AlGaV2O8 (space group C2/m) by r2SCAN (remark: without LO-TO splitting) => ω_max(Γ) 978 cm⁻¹
tetragonal PbHg2ZnS4 (space group I-42m) by optB88-vdW (remark: without LO-TO splitting) => ω_max(Γ) 305 cm⁻¹
tetragonal Ti2ZrNi (space group P4/mmm) by HISS (remark: without LO-TO splitting) => ω_max(Γ) 269 cm⁻¹
tetragonal ScNaF4 (space group P4/mmm) by SevenNet-0 (machine-learned potential) (remark: without LO-TO splitting) => ω_max(Γ) 432 cm⁻¹
cubic ZnPd2Cu (space group Fm-3m) by MACE-MPA-0 (machine-learned potential) (remark: without LO-TO splitting) => ω_max(Γ) 185 cm⁻¹
chalcopyrite AgGaSe2 (space group I-42d), at 3 GPa by PBEsol (remark: without LO-TO splitting) => ω_max(Γ) 256 cm⁻¹; vs observed: AgGaSe2 (I-42d) at ambient pressure: highest zone-centre phonon 252 cm⁻¹ (by infrared spectroscopy)
monoclinic Li2Tl2STe3 (space group C2), +1% biaxial strain in the (001) plane, other dimensions held by HSE06 (remark: without LO-TO splitting) => ω_max(Γ) 348 cm⁻¹
trigonal CdHg2Zn3S6 (space group P3m1) by PET-MAD-S 1.6+D3(BJ) (machine-learned potential) (remark: without LO-TO splitting) => ω_max(Γ) 348 cm⁻¹
baddeleyite-type NbNO, +1% biaxial strain in the (010) plane by r2SCAN+D3(BJ) (remark: without LO-TO splitting) => ω_max(Γ) 813 cm⁻¹
Mg3AuN (space group Pm-3m) by HSE06 (remark: without LO-TO splitting) => ω_max(Γ) 517 cm⁻¹
rhombohedral BaSr2I6 (space group R-3m) by r2SCAN+rVV10 (remark: without LO-TO splitting) => ω_max(Γ) 147 cm⁻¹
trigonal ordered GaTe0.5S0.5 (space group P-3m1), +6.75% shear strain between [1-100] and [0001] by HSE06+D3 (remark: without LO-TO splitting) => ω_max(Γ) 318 cm⁻¹
B2 CoGa (space group Pm-3m), +6.75% shear strain between [001] and [110] by HSE06 (remark: without LO-TO splitting) => ω_max(Γ) 287 cm⁻¹
La2FeZnO6 (space group R-3) by CHGNet 0.3.0 (machine-learned potential) (remark: without LO-TO splitting) => ω_max(Γ) 531 cm⁻¹
cubic MgO2, -4.5% biaxial strain in the (001) plane by SevenNet-0 (machine-learned potential) (remark: without LO-TO splitting) => ω_max(Γ) 730 cm⁻¹
monoclinic Al2Te2BrI (space group Cm) by optPBE-vdW (remark: without LO-TO splitting) => ω_max(Γ) 416 cm⁻¹
triclinic MgZnSi2Sb3P (space group P1), +1.6% uniaxial strain along [001] by HSE06 (remark: without LO-TO splitting) => ω_max(Γ) 432 cm⁻¹
Cu2WBr6 (space group R-3) by r2SCAN+rVV10 (remark: without LO-TO splitting) => ω_max(Γ) 215 cm⁻¹
TiRuRhAl (space group F-43m) by LDA (remark: without LO-TO splitting) => ω_max(Γ) 329 cm⁻¹
AlNbO4 (space group F-43m) by PBE0-1/3 (remark: without LO-TO splitting) => ω_max(Γ) 1083 cm⁻¹
cubic CsLiSO4 (space group F-43m) by r2SCAN+D4 (remark: without LO-TO splitting) => ω_max(Γ) 1129 cm⁻¹
orthorhombic Zr2Ti2CoIrSi4 (space group C222) by PBEsol (remark: without LO-TO splitting) => ω_max(Γ) 527 cm⁻¹
rhombohedral KSr2O6I (space group R-3), +0.75% biaxial strain in the (11-20) plane by r2SCAN (remark: without LO-TO splitting) => ω_max(Γ) 711 cm⁻¹
tetragonal SrCa2NAs (space group P4/mmm), on the lattice of SrCa2NSb by r2SCAN (remark: without LO-TO splitting) => ω_max(Γ) 329 cm⁻¹